Calculated properties

In experiments on ThB6 (Pm-3m), the volume is 9.80 Å³/atom (diffraction). According to r2SCAN+SOC, cubic ThB<sub>6</sub> (thorium hexaboride) (Pm-3m) has a volume of 9.9 Å³ per atom.
Experimentally, SiC (R3m) has a volume of 10.37 Å³/atom (24-layer polytype, diffraction). According to non-SCC DFTB (tight binding), 24R-carborundum has a volume of 10.5 Å³ per atom.
According to MACE-MPA-0 (machine-learned potential), tetragonal As<sub>2</sub>GaO<sub>8</sub>Sc (P-4) has a volume of 19.7 Å³ per atom.
According to PBE+D3(BJ), CuPt-ordered AsIn<sub>2</sub>Sb (R3m) has a volume of 31.8 Å³ per atom.